Calculated properties

r²SCAN predicts that KS (P-62m) has a bulk modulus B of 20 GPa.
r²SCAN predicts that KNa2ZnH5 (I4/mcm) has a magnetization M of 0.00 μB/atom.
r2SCAN+U gives Li3AlMo2O6 (R3m) a crystallographic density D_x of 5.15 g/cc and a DOS(E_F) of 0.06 per eV per atom.
PBE predicts that PrNi2Ge2 (I4/mmm) has a crystallographic density D_x of 7.77 g/cc, a formation energy with respect to competing phases of -57 meV per atom and a DOS(E_F) of 0.74 per eV per atom.
r2SCAN+U gives SrCaFe2O5 (C2) a theoretical band-gap energy of 2.21 eV.
r2SCAN+rVV10 predicts that LiBiCu2O4 (P4/mmm) has a crystallographic density D_x of 7.45 g/cc and an atomization energy per atom of 4.05 eV per atom.
r²SCAN gives α-WC (no spin) an atomic volume of 10.4 Å³ per atom. Experiment gives WC (P-6m2) a volume of 10.32 Å³/atom (diffraction).
PBE predicts that Mn3GaC (R-3m) has a magnetization M of 0.00 μB/atom. In the lab, Mn3GaC (Pm-3m) shows a saturation moment per atom of 0.6622 μB (powder, in a saturating field, 4.2 K, high-field magnetisation).
r²SCAN predicts that VAl (Cmmm) has an enthalpy of formation of -0.31 eV per atom.
PBE predicts that YSc5Al2 (Amm2) has a magnetization M of 0.16 μB/atom.
r²SCAN predicts that CaPrGa2 (Amm2) has an atomic volume of 26.5 Å³ per atom.
r2SCAN+rVV10 predicts that Cs2MgI2Cl4 (P4/mmm) has an enthalpy of formation of -1.79 eV per atom.